compound  symmetry  system  experiment  functional  remark  highest-frequency Γ mode without LO–TO splitting [1/cm]
Cd2GeSiAs4  I-4, #82  at 3 GPa  -  DFT-PBEsol  without LO-TO splitting  393
KTaO3  Pm-3m  +1.5% uniaxial strain along [110]  unstrained KTaO3 (Pm-3m): highest zone-centre phonon 546 cm⁻¹ (single crystal, 300 K, hyper-Raman scattering)  DFT-PBEsol  without LO-TO splitting  533
Sc3Zn2Al  P-3m1, #164  -  -  DFT-PBEsol  without LO-TO splitting  323
Ir5InAl4  P4/mmm, #123  -  -  DFT-PBEsol  without LO-TO splitting  439
NaScTe2  P63/mmc  -  -  DFT-r2SCAN  without LO-TO splitting  256
NaInS2  P-3m1, #164  -  NaInS2 (rhombohedral layered, R-3m): highest zone-centre phonon 293 cm⁻¹ (film, 300 K, Raman)  DFT-PBEsol  without LO-TO splitting  284
MnPd2PtO6  Cmmm  -  -  DFT-PBEsol  without LO-TO splitting  726
CsMnSe2  I-4m2  -  -  DFT-PBEsol  without LO-TO splitting  236
TiMoN2  Pmmn, #59  -  -  DFT-PBEsol  without LO-TO splitting  689
InAl3P2Sb2  Cm, #8  on the lattice of GaAl3P2Sb2  -  DFT-PBEsol  without LO-TO splitting  456
HfPdGe  F-43m, #216  -  -  SevenNet-0+D3(BJ) (machine-learned potential)  without LO-TO splitting  180
Mg6SeTe5  R3, #146  +3% biaxial strain in the (10-10) plane  -  DFT-HSE06  without LO-TO splitting  266
AuIn  P63/mmc  -  -  SevenNet-0 (machine-learned potential)  without LO-TO splitting  113
Hf2Al  P63/mmc, #194  -  -  DFT-PBEsol  without LO-TO splitting  305
D019 Ni3In  -  +4.5% biaxial strain in the (11-20) plane  -  DFT-r2SCAN  without LO-TO splitting  264
Ba2Cd2O2SeTe  P3m1, #156  on the lattice of Ba2Zn2O2SeTe  -  DFT-r2SCAN  without LO-TO splitting  535
CsScGeBr6  P312  +4.5% shear strain between [11-20] and [0001]  -  DFT-PBEsol  without LO-TO splitting  254
YSeI  Pmmn, #59  -3% biaxial strain in the (001) plane, other dimensions held  -  MACE-MPA-0+D3(BJ) (machine-learned potential)  without LO-TO splitting  236
MgInZn2  Cmmm, #65  -  -  DFT-PBEsol  without LO-TO splitting  265
Ba3In4O9  R-3, #148  on the lattice of Ba3Sc4O9  -  DFT-PBEsol  without LO-TO splitting  769
CdZn3Se3Te  Pmm2, #25  -1.2% uniaxial strain along [010]  -  DFT-PBEsol  without LO-TO splitting  222
Ga5AlN2P4  P3m1, #156  -  -  PET-OMat-S+D3(BJ) (machine-learned potential)  without LO-TO splitting  605
Ga8TeSe7  P3m1  -0.75% uniaxial strain along [11-20]  -  rVV10  without LO-TO splitting  285
AgCu  P4/mmm  -  -  EAM (force field)  without LO-TO splitting  208
Nb2Al  I4/mmm, #139  on the lattice of Nb2In  -  DFT-HSE06  without LO-TO splitting  237
Zr3Ru  Immm  -  -  optB88-vdW  without LO-TO splitting  220
Ti2NiAl3  R-3m, #166  -  -  DFT-r2SCAN  doubtful: a missing or small moment may come from starting with too little spin, or none; without LO-TO splitting  546
MnFeAl2  P4/mmm, #123  -1% biaxial strain in the (100) plane  -  MACE-MPA-0 (machine-learned potential)  without LO-TO splitting  315
PtAgCu3  R3m, #160  -  -  DFT-r2SCAN  without LO-TO splitting  246
La2Pt4ZnAg3  C222, #21  +1% biaxial strain in the (100) plane  -  DFT-PBEsol  without LO-TO splitting  183
Ti3Zn2Ga  P4/mmm, #123  +1.5% biaxial strain in the (001) plane, other dimensions held  -  DFT-r2SCAN  without LO-TO splitting  246
In2SSe2  Cc, #9  -  -  DFT-r2SCAN  without LO-TO splitting  347